Q: What does rev-vdW-DF2 give for monoclinic PbAs (C2/m) (-1.5% [001] uniaxial strain)?
A: The density of states within about 0.4 eV of the Fermi level is 0.258 states/eV per atom, the energy relative to the unstrained cell is 1.158 meV/atom and the uniaxial stress, positive in tension is -0.844 GPa.

Task: estimate the rVV10 result for monoclinic Hf5PbSe8 (C2/m) (-1% biaxial strain parallel to (100)).
Answer: density of states within about 0.4 eV of the Fermi level 0.467 states/eV per atom, energy relative to the unstrained cell 1.834 meV/atom and mean in-plane stress, positive in tension -1.288 GPa

Task: estimate the DFT-PBEsol result for tetragonal Pd6CoSi7 (P4/mmm).
Answer: density of states within about 0.4 eV of the Fermi level 0.428 states/eV per atom, shear modulus (Hill average) 35.12 GPa, Young's modulus (Hill average) 99.00 GPa, elastic constant C11 218.8 GPa, elastic constant C12 150.7 GPa and elastic constant C13 173.8 GPa

Task: estimate the SCAN result for rhombohedral Ti2NbCo6Ni3 (R3m).
Answer: density of states within about 0.4 eV of the Fermi level 0.907 states/eV per atom

Q: What does DFT-PBEsol give for orthorhombic Cr2TaMoC4 (Pmm2) (Pmm2 chemical order, 22% hetero-pairs)?
A: The density of states within about 0.4 eV of the Fermi level is 0.490 states/eV per atom and the energy relative to the Pmm2 order with 44% unlike pairs is -10.92 meV/atom.

Q: What does DFT-r2SCAN give for HfZr2TiN4 (Fmmm)?
A: The density of states within about 0.4 eV of the Fermi level is 0.355 states/eV per atom and the energy relative to the Pmmm order is -9.673 meV/atom.

Task: estimate the WC result for monoclinic Cu2SnTe3 (Cc) (chemically ordered, Cc).
Answer: density of states within about 0.4 eV of the Fermi level 0.281 states/eV per atom

Q: What does DFT-PBEsol give for orthorhombic WTi3O8 (Immm)?
A: The density of states within about 0.4 eV of the Fermi level is 0.519 states/eV per atom, the spin polarisation near the Fermi level is 13.50 % and the largest spin moment on one atom is 0.314 μB.

Task: estimate the DFT-PBEsol result for cubic Ni4AgSe8 (F-43m) (+0.8% [111] uniaxial strain).
Answer: density of states within about 0.4 eV of the Fermi level 0.587 states/eV per atom, energy relative to the unstrained cell 0.232 meV/atom and uniaxial stress, positive in tension 0.424 GPa

Task: estimate the BEEF-vdW result for monoclinic Ti6P3Se4S2 (C2/m) (fixed Hf6P3Se4S2 cell).
Answer: density of states within about 0.4 eV of the Fermi level 0.530 states/eV per atom

Q: What does GAM give for AuZn5 (P21/m)?
A: The density of states within about 0.4 eV of the Fermi level is 0.257 states/eV per atom.

Task: estimate the DFT-HSE06 result for Cr3GaC2 (P63/mmc) (+0.5% uniaxial strain along [11-20]).
Answer: density of states within about 0.4 eV of the Fermi level 0.279 states/eV per atom, spin polarisation near the Fermi level 25.09 % and largest spin moment on one atom 2.186 μB

Task: estimate the DFT-PBEsol result for hexagonal YTi3N4 (P63/mmc).
Answer: density of states within about 0.4 eV of the Fermi level 0.365 states/eV per atom, shear modulus (Hill average) 175.2 GPa, Young's modulus (Hill average) 428.5 GPa, elastic constant C11 472.5 GPa, elastic constant C12 131.7 GPa and elastic constant C13 156.1 GPa

Q: What does AM05 give for hexagonal Cr4AlN3 (P63/mmc) (fixed Ti4AlN3 cell)?
A: The density of states within about 0.4 eV of the Fermi level is 0.821 states/eV per atom, the spin polarisation near the Fermi level is 47.80 % and the largest spin moment on one atom is 2.456 μB.

Q: What does BEEF-vdW give for CoNi2Sb8 (P-1)?
A: The density of states within about 0.4 eV of the Fermi level is 0.520 states/eV per atom.

Task: estimate the DFT-r2SCAN result for tetragonal In9SnBi2 (P4/mmm) (remark: doubtful: the k-mesh, or the interpolation on it, may be too coarse).
Answer: density of states within about 0.4 eV of the Fermi level 0.482 states/eV per atom

Q: What does DFT (LDA) give for Mg3SnGe5P6 (Cm)?
A: The density of states within about 0.4 eV of the Fermi level is 0.241 states/eV per atom.

Q: What does optB88-vdW give for Mo4Rh8Co3Ni (Cm) (+2% biaxial strain in the (010) plane)?
A: The density of states within about 0.4 eV of the Fermi level is 0.870 states/eV per atom, the spin polarisation near the Fermi level is -4.24 % and the largest spin moment on one atom is 0.667 μB.

Task: estimate the DFT-r2SCAN result for orthorhombic CrV2CN2 (Fmmm) (-0.5% biaxial strain parallel to (001)) (remark: doubtful).
Answer: density of states within about 0.4 eV of the Fermi level 0.519 states/eV per atom, largest spin moment on one atom 1.933 μB, energy relative to the unstrained cell 0.755 meV/atom and mean in-plane stress, positive in tension -2.837 GPa

Q: What does DFT (LDA) give for hexagonal Sc6CuTeSe (P-62m)?
A: The density of states within about 0.4 eV of the Fermi level is 1.173 states/eV per atom.

Q: What does r²SCAN+SOC give for Y8C2BiPb3 (Amm2)?
A: The density of states within about 0.4 eV of the Fermi level is 0.451 states/eV per atom.

Task: estimate the HISS result for NiPt (P2/m) (+3% uniaxial strain along [001], other dimensions held).
Answer: density of states within about 0.4 eV of the Fermi level 0.304 states/eV per atom, spin polarisation near the Fermi level -23.47 % and largest spin moment on one atom 1.366 μB
In experiments on unstrained Ni0.5Pt0.5 (alloy, Fm-3m), the ordered moment is 0.28 μB (for Ni, magnetic diffuse neutron scattering).

Q: What does DFT (LDA) give for Hf2NbFe4Ge4 (Immm) (spins ferromagnetic)?
A: The density of states within about 0.4 eV of the Fermi level is 0.932 states/eV per atom, the spin polarisation near the Fermi level is -26.94 % and the largest spin moment on one atom is 1.266 μB.

Q: What does HSE12s give for Nb5Ge3 (I4/mcm) (-0.5% biaxial strain in the (100) plane)?
A: The density of states within about 0.4 eV of the Fermi level is 0.352 states/eV per atom.